Simulation summary

Within r2SCAN, yttrium orthoferrite in R-3c, no. 167 is found to have a 589 nm reflectivity of 20.41 %, a 589 nm refractive index of 2.644, an extinction coefficient k at 589 nm of 0.096, a 193 nm refractive index of 2.310 and an extinction coefficient k at 193 nm of 0.515.
Cu3BaSi in P4/nmm, no. 129 was studied in PBEsol, where its formation enthalpy equals -0.14 eV/atom.
B2SbAs in Cm (+3% uniaxial strain along [100]) was studied in HSE06, where its d_max from As to its first coordination shell equals 2.208 Å and its average strain perpendicular to the loading direction equals -0.429 %.
Within PBEsol, BiLa4As2Te in P2/m, no. 10 is found to have a θD from elastic constants of 238.4 K.
Within HLE17, TaNa2CsTeSe3 in Cm, no. 8 is found to have a calculated VBM–CBM gap of 1.93 eV.
Within r2SCAN, AlBiBaS4 in C2/m, no. 12 is found to have a ⟨dNN⟩ (Al site, 3-fold coordination) of 2.219 Å.
Within PBEsol+DMFT, NiRu3 in I4/mmm, no. 139 (at 2 GPa) is found to have a calculated VBM–CBM gap of 0.00 eV.
ZnHg2Mg2Te5 in I-4m2, no. 119 was studied in r2SCAN, where its cell volume per atom equals 33.4 Å³/atom.
Zn7MgS7Se in P3m1, no. 156 was studied in PBEsol+D3(BJ), where its cell volume per atom equals 19.4 Å³/atom.
Within r2SCAN+D3(BJ), Pt2SnSSe5 in P3m1, no. 156 (+3% biaxial strain in the (0001) plane) is found to have an a-axis lattice constant of 3.843 Å, a unit-cell parameter c of 15.82 Å, a mass per unit volume of 7.679 g/cc, a nearest-neighbor distance averaged over all atoms of 2.579 Å, a shortest Sn–X distance (X in the first shell) of 2.631 Å and a d_max from Sn to its first coordination shell of 2.714 Å.
Within TM, MoNi5 in P-62m is found to have a density of electronic states g(E) within roughly 0.2 eV on either side of the Fermi level of 1.157 states/eV per atom.
NiLuC2 in P4/nmm, no. 129 was studied in mBEEF, where its density of electronic states g(E) within roughly 0.2 eV on either side of the Fermi level equals 0.371 states/eV per atom.
In the lab, Ga5Mn2 (P4/mbm) at ambient pressure shows a saturation moment per atom of 0.3871 μB (magnetisation measurement). Ga5Mn2 in P4/mbm, no. 127 (at 6 GPa) was studied in PBEsol, where its net magnetization equals 0.53 μB per atom.
NiCaO2 in P4/mmm, no. 123 was studied in r2SCAN-L, where its cell volume per atom equals 11.4 Å³/atom.
Within BEEF-vdW, AlV5C2 in Immm, no. 71 is found to have a density of electronic states g(E) within roughly 0.2 eV on either side of the Fermi level of 0.552 states/eV per atom.
Within LDA, SrHOF in P63mc, no. 186 (+4.5% shear strain between [1-100] and [11-20]) is found to have an electron effective mass of 0.47 m_e.